Calculated properties

Crystal	Space group	Case	Theory	Remark	Result	measured
PbSrSn2O6	I-42m	-	PBE+D3	-	hole effective mass m$_h$* harmonically averaged over directions 1.406 m₀	-
ordered Sn$_{0.2}$Si$_{0.8}$C	I$\bar{4}$	-	DFT-r2SCAN	-	static relative permittivity 11	-
HfSn$_3$O$_8$	P$\bar{4}$2m	external pressure of 6 GPa	revPBE	doubtful	hole effective mass m$_h$* harmonically averaged over directions 1.445 m₀	-
InB$_5$N$_3$As$_3$	Cm	-	DFT-PBEsol	-	calculated density 4.966 g/cm^3; mean nearest-neighbour distance 1.671 Å; lattice constant a 6.048 Å; unit cell dimension b 9.357 Å; cell length c 5.286 Å; β (conventional cell) 103.1 deg	-
MnSn$_2$	I4/mcm	-	revPBE	-	D(E) averaged from about 0.2 eV below to about 0.2 eV above E$_F$ 0.556 states/eV per atom; spin polarization around the Fermi energy -18.61 %; maximum local spin moment 2.442 μ_B	ordered moment 2.33 μB (for Mn)
Bi2RuVO6	P4/mmm	at 4 GPa	DFT-PBEsol	-	net magnetization 0.1 μB per atom	-
LaTaO$_4$	P$\bar{4}$m2	-	DFT-HSE06	-	computed energy gap 3.5 eV	-
TaVS$_5$	Pm	external pressure of 6 GPa	DFT-PBEsol	-	maximum first-shell S–neighbour separation r$_{max}$ 2.373 Å; ΔV/V -12.24 %	-
MoRh	R$\bar{3}$m	ε$_{biax}$ = +1% in the (0001) plane	DFT-PBEsol	-	D(E) averaged from about 0.2 eV below to about 0.2 eV above E$_F$ 0.899 states/eV per atom; mean carrier speed at the Fermi energy 6.002 10⁵ m/s; strain-induced change in total energy 5.073 meV atom⁻¹; avg. in-plane stress (+ = tension) 5.804 GPa	-
Sc3AlIn2N6	C2/m	-	DFT (LDA)	-	computed direct gap E$_g$,dir 0.819 eV	-
Ruddlesden-Popper Sr$_2$MnO$_4$	-	ε$_{biax}$ = -0.8% in the (001) plane	DFT-PBE	-	net magnetization 0.0 μB per atom	-
LiNiO2	C2/m	at 10 GPa	LAK	-	D(E) averaged from about 0.2 eV below to about 0.2 eV above E$_F$ 0.526 states/eV per atom; mean carrier speed at the Fermi energy 1.835 10⁵ m/s; spin polarization around the Fermi energy 100 %; maximum local spin moment 0.965 μ_B	-
Fe$_2$Ni	Cmmm	-	MEAM (force field)	-	V/N 12 Å³ per atom	-
TlCu4Se3	P4/mmm	-	revPBE	-	heat of formation -0.2 eV per atom	-
CdSbSnBr	Pmmn	uniaxially strained by +0.75% along [010]	DFT-r2SCAN	-	D(E) averaged from about 0.2 eV below to about 0.2 eV above E$_F$ 0.242 states/eV per atom	-
In$_2$AlGaO$_6$	Cm	ε$_{biax}$ = -0.8% in the (001) plane	HSE06@PBE	-	computed energy gap 3.3 eV	-
HfGeO$_4$	P$\bar{4}$m2	external pressure of 20 GPa	HSE06@PBE	-	computed energy gap 2.9 eV	-
NbWSe$_3$Te	P3m1	uniaxially strained by -1% along [1$\bar{1}$00]	r²SCAN+D3(BJ)	-	strain averaged over the two transverse directions 0.204 %	-
Zn3TeO6	R3	-	DFT-PBEsol	-	lattice constant a 5.204 Å; cell length c 13.79 Å; calculated density 6.463 g/cm^3; mean nearest-neighbour distance 1.969 Å; minimum distance from Te to its nearest neighbors 1.941 Å; maximum first-shell Te–neighbour separation r$_{max}$ 1.966 Å	-
Y$_2$ScInN$_4$	R3m	ε$_{biax}$ = +1% in the (11$\bar{2}$0) plane	PET-OMat-S (machine-learned potential)	-	strain-induced change in total energy 2.702 meV atom⁻¹; avg. in-plane stress (+ = tension) 3.225 GPa	-
KLiTa2O6	R3	-	MACE-MPA-0 (machine-learned potential)	-	V/N 13 Å³ per atom	-
Mg5AgAuZn5	Pm	-1% biaxial strain in the (010) plane	LAK	doubtful: the average over energy may be far from the value at the Fermi level itself, and can even change the other way	D(E) averaged from about 0.4 eV below to about 0.4 eV above E$_F$ 0.294 states/eV per atom	-
RbKTe$_3$	Cmc2$_1$	-	MACE-MPA-0 (machine-learned potential)	without LO-TO splitting	top zone-centre optical mode 147 cm⁻¹	-
cubic SrRuO$_3$	Pm$\bar{3}$m	-	DFT-PBEsol	-	V/N 12 Å³ per atom	SrRuO3 (Pnma): volume 12.08 Å³/atom (diffraction)
HfGe$_2$SiO$_8$	C2	-	DFT-PBEsol	-	V/N 17 Å³ per atom	-
dyscrasite (Ag$_3$Sb)	Pmm2	ε$_{biax}$ = +1% in the (100) plane	DFT-r2SCAN	-	D(E) averaged from about 0.2 eV below to about 0.2 eV above E$_F$ 0.304 states/eV per atom; avg. in-plane stress (+ = tension) 0.945 GPa	-
Ba3Sn2O7	I4/mmm	-	DFT (LDA)	-	heat of formation -2.7 eV per atom	-
wurtzite ZnO	P6$_3$mc	[11$\bar{2}$0], [0001] shear strain component = +3%	DFT (LDA)	-	mean nearest-neighbour distance 1.950 Å; minimum distance from Zn to its nearest neighbors 1.950 Å; maximum first-shell Zn–neighbour separation r$_{max}$ 1.956 Å	-
HfMoSe4	P2/m, monoclinic	on the lattice of HfVSe4	PBE+D3(BJ)	-	mean nearest-neighbour distance 2.589 Å; ⟨d$_{NN}$⟩ (Mo site, 6-fold coordination) 2.578 Å	-
Y$_2$ScAlO$_6$	P$\bar{6}$m2	with the lattice vectors of La$_2$ScAlO$_6$	DFT-PBEsol	-	effective mass of electrons 1.02 m₀	-
LaRu$_3$Si$_2$	P6/mmm	ε$_{biax}$ = +2% in the (10$\bar{1}$0) plane	DFT-r2SCAN	-	D(E) averaged from about 0.2 eV below to about 0.2 eV above E$_F$ 0.909 states/eV per atom	-
BaTiO$_3$	Pm	ε$_{biax}$ = +0.5% in the (001) plane	DFT-PBEsol	-	unit cell dimension b 3.988 Å; calculated density 6.022 g/cm^3	unstrained BaTiO3 (phase not stated): density 6.02 g/cm³ (with 0.45 wt% Fe2O3)